First-principles data

HSE06 gives α-BiB3O6 (C2) a computed E<sub>g</sub> of 5.42 eV. In the lab, it shows a band gap of 4.55 eV (single crystal). HSE06 gives BeGaSiN<sub>3</sub> (No. 4) a computed E<sub>g</sub> of 5.64 eV. r2SCANh gives K<sub>2</sub>CuV<sub>2</sub>O<sub>8</sub> (No. 4) a computed E<sub>g</sub> of 2.44 eV. HSE06 gives CaMg4O5 (R-3m) a computed E<sub>g</sub> of 6.02 eV.